1. CuPd (P3m1): PBEsol volume 13 Å³/atom; vs expt.: CuPd (Pm-3m): volume = 13.34 Å³/atom (diffraction)
2. CdZn2SeS2 (Cc): r²SCAN energy of formation -0.9 eV/atom
3. YWN3 (Pm): WC (remark: doubtful: it includes the strain energy of another functional's geometry) energy of formation -1.3 eV/atom
4. FePtF6 (R-3): vdW-DF-cx density of states within about 0.2 eV of the Fermi level 0.300 states/eV per atom, spin polarisation near the Fermi level -99.98 %, largest spin moment on one atom 3.775 μB
5. Ga2S2Se (Cc): HSE06 (remark: doubtful: two programs disagree under PBEsol) mean distance to the nearest neighbour 2.277 Å, shortest distance from Ga to its first shell of neighbours 2.208 Å
6. MnAgAu2S4 (I-42m): PBEsol density of states within about 0.4 eV of the Fermi level 0.481 states/eV per atom, spin polarisation near the Fermi level 45.70 %, highest zone-centre vibration of the computed cell 394.8 cm⁻¹, largest spin moment on one atom 2.021 μB
7. NbB4 (P63/mmc): LDA volume 8 Å³/atom
8. ordered Cs2Si0.5Ge0.5S3 (Cm): PET-MAD-S 1.6 (machine-learned potential) energy of formation -1.3 eV/atom
9. ordered ZnSn0.5Si0.5O3 (R3): PBEsol static permittivity 18
10. Ti3InB4 (Pmmm), on the lattice of Sc3InB4: r2SCAN+SOC density of states within about 0.2 eV of the Fermi level 0.402 states/eV per atom
11. LiAg3I4 (I-42m), biaxially strained by +1% in the (001) plane: r²SCAN volume 35 Å³/atom
12. Al4PBiSb2 (R3m): r²SCAN density 4.431 g/cm³, mean distance to the nearest neighbour 2.571 Å, lattice constant a 4.274 Å, lattice constant c 42.03 Å, mean distance from the Al site to its first shell of neighbours 2.619 Å
13. In2AlBAs4 (Amm2), P = 3 GPa: PET-OMAD-S (machine-learned potential) lowest optical phonon at the zone centre (negative if imaginary) 34.49 cm⁻¹
14. fluorite-type cobalt disilicide (Fm-3m), +6.75% [110]/[001] shear strain: HLE17 calculated band gap 0.0 eV
15. LaPtBiO6 (P312): OFR2 (remark: doubtful) hole mass (harmonic mean over directions) 2.003 m_e
16. Ti6Nb2VZn3 (Cmmm): PET-OMat-S (machine-learned potential) lowest optical phonon at the zone centre (negative if imaginary) 51.51 cm⁻¹
17. Au2AgIn2Sn (P-4m2), biaxially strained by -2.25% in the (001) plane: r2SCAN+SOC (remark: doubtful) energy relative to the unstrained cell 2.919 meV/atom
18. Ti2Nb2Ru (I4/mmm): PBEsol bulk modulus 179 GPa
19. ordered FeSn1.5Si0.5 (I4mm): AM05 density of states within about 0.4 eV of the Fermi level 0.849 states/eV per atom, spin polarisation near the Fermi level -28.04 %, largest spin moment on one atom 1.342 μB
20. Ta4Rh4Ga2BiSb (I-4): HSE06 (remark: without LO-TO splitting) top optical phonon 245 cm-1
21. Pt8NiPd (P4/m), biaxially strained by -1.6% in the (001) plane: HSE06 (remark: doubtful) volume 15 Å³/atom
22. LuScTe2BrCl (Pmm2), biaxially strained by -1.5% in the (001) plane: LDA (VWN) calculated band gap 0.4 eV
23. YCo2GeAs (Fmm2): PBEsol net moment 0.2 μB/atom
24. CaBi (P63/mmc), biaxially strained by +0.8% in the (0001) plane: r²SCAN lattice constant a 4.935 Å, lattice constant c 6.693 Å, density 5.860 g/cm³, mean distance to the nearest neighbour 3.304 Å, shortest distance from Ca to its first shell of neighbours 3.304 Å, longest distance from Ca to its first shell of neighbours 3.304 Å